Benchmark for BaAgBi (P63/mmc)

Volume
- experiment: 32.17 Å³/atom (293 K, diffraction)
- calculated, HSE06: 33.62 Å³/atom
- calculated, LDA: 30.88 Å³/atom
- calculated, PBEsol: 31.92 Å³/atom
- calculated, MACE-MPA-0 (machine-learned potential): 33.64 Å³/atom
- calculated, WC: 32.11 Å³/atom
- calculated, optB86b-vdW: 32.57 Å³/atom
- calculated, r2SCAN: 33.51 Å³/atom
- calculated, r2SCAN+D3(BJ): 32.62 Å³/atom
- calculated, SevenNet-l3i5+D3(BJ) (machine-learned potential): 32.43 Å³/atom
- calculated, optB88-vdW: 34.35 Å³/atom
- calculated, PBE: 34.15 Å³/atom
- calculated, GAM: 36.85 Å³/atom
- calculated, HISS: 33.27 Å³/atom
- calculated, RPBE: 35.72 Å³/atom

Lattice constant c
- experiment: 9.146 Å (diffraction)
- experiment: 9.125 Å (293 K, diffraction)
- calculated, PBEsol: 9.122 Å
- calculated, r2SCAN: 9.347 Å
- calculated, PBE: 9.433 Å

Lattice constant a
- experiment: 4.942 Å (293 K, diffraction)
- experiment: 4.949 Å (powder XRD)
- experiment: 4.953 Å
- calculated, PBEsol: 4.921 Å
- calculated, r2SCAN: 4.983 Å
- calculated, PBE: 5.017 Å

Debye temperature
- experiment: 173 K (single crystal, calorimetric, low-temperature Cp/T fit with T^3 and T^5 terms)
- calculated, r2SCAN: 184.4 K
- calculated, WC: 189.8 K
- calculated, r2SCAN+rVV10: 191 K
- calculated, PBEsol: 184.6 K
- calculated, PBE: 172.3 K
- calculated, MACE-MPA-0 (machine-learned potential): 165.3 K
- calculated, PET-OMAD-S (machine-learned potential): 176.4 K
- calculated, PET-MAD-S 1.6 (machine-learned potential): 185.1 K
- calculated, RPBE: 173.1 K